| crystal | symmetry | system | theory | remark | result | lab value |
|---|---|---|---|---|---|---|
| tetragonal NbTaTiC3 | I4mm | uniaxial strain ∥ [110]: +1% | r²SCAN+rVV10 | - | DOS within ~0.2 eV of EF 0.317 states/eV per atom | - |
| cubic Ag | Fm-3m | - | AM05 | - | K0 110 GPa | bulk modulus 100 GPa (fcc) |
| MoCl3 | - | nanosheet, both in-plane lattice constants changed by +3.6% | MACE-MPA-0 (machine-learned potential) | - | strain energy per atom 5.682 meV/atom; average in-plane stress (tensile positive) 0.677 N/m | - |
| delta-GaSe | P6_3mc | - | r²SCAN+D3(BJ) | - | hole effective mass mh* harmonically averaged over directions 0.308 m₀ | GaSe (P63mc): hole mass 2.16 m_e (film, 1 layer, in the basal plane, room-temperature ARPES) |
| orthorhombic ZrSi2O6 | C222 | -3% strain along [010], no Poisson relaxation | HSE06@PBE | - | calculated lowest direct bandgap 7.019 eV | - |
| GaTaC2 | R3m | on the lattice of GaVC2 | MACE-MPA-0 (machine-learned potential) | - | frequency of the lowest Γ-point optical mode (negative values denote imaginary frequencies) 47.83 cm⁻¹ | - |
| orthorhombic NiPtCo2 | Pmmm | - | LAK | - | DOS within ~0.2 eV of EF 0.664 states/eV per atom; average band velocity magnitude at EF 3.842 10⁵ m/s; spin polarisation near the Fermi level -63.26 %; maximum atom-resolved spin moment 2.080 μB | - |
| hexagonal MoSSe | P6_3mc | - | GFN1-xTB (tight binding) | doubtful: it relaxed to a cell whose proportions differ from the given one's by over 8% | calculated energy band gap 1.1 eV | MoSSe (P3m1): band gap 1.96 eV (film, 1 layer, 13 K, scanning tunnelling spectroscopy) |